First-principles data

Crystal & Space group & Method & Result & expt. \\
\hline
rhombohedral Ge₂Te₃ & R3̄ & HSE06+D3 & calculated smallest direct gap 1.19 eV; ρ_calc 5.65 g cm⁻³; decomposition energy (negative if stable) 65 meV atom⁻¹ & - \\
tetragonal Zn₂OTe & I4̄2d & DFT-HSE06 & calculated smallest direct gap 1.42 eV & - \\
Ge2SiS6 & C2/c & DFT-HSE06 & calculated smallest direct gap 2.88 eV & - \\
orthorhombic Ta₂ZnO₆ & Imm2 & DFT-HSE06 & calculated smallest direct gap 4.57 eV & Ta2ZnO6 (Pbcn): band gap 4.36 eV \\
orthorhombic AgAsO₂ & Pbca & DFT-HSE06 & calculated smallest direct gap 3.19 eV; calculated Eg (with SOC) 3.15 eV & - \\
orthorhombic Ag₃SbSe₄ & Pmn2₁ & DFT-HSE06 & calculated smallest direct gap 0.87 eV & - \\
rhombohedral BiSb & R3m & DFT-HSE06 & calculated smallest direct gap 0.45 eV; calculated Eg (with SOC) 0.00 eV & - \\
tetragonal TiCdLi₂O₄ & I4̄2m & r2SCANh & calculated smallest direct gap 5.16 eV; calculated Eg (with SOC) 4.36 eV; ρ_calc 4.20 g cm⁻³; decomposition energy (negative if stable) 59 meV atom⁻¹ & - \\
monoclinic Sn₂Li₂Se₃ & C2/m & DFT-r2SCAN & calculated smallest direct gap 0.91 eV & - \\
CuAl2AsSe2 & I-4m2 & DFT-HSE06 & calculated smallest direct gap 1.83 eV; ρ_calc 4.36 g cm⁻³; decomposition energy (negative if stable) 15 meV atom⁻¹ & - \\
tetragonal CdCuAgGeSe₄ & I4̄ & HSE06+D3 & calculated smallest direct gap 0.95 eV; calculated Eg (with SOC) 0.86 eV; ρ_calc 5.87 g cm⁻³; decomposition energy (negative if stable) 12 meV atom⁻¹ & - \\
rock-salt CaTe & - & DFT-HSE06 & calculated smallest direct gap 3.51 eV; calculated Eg (with SOC) 1.98 eV & optical gap 4.1 eV \\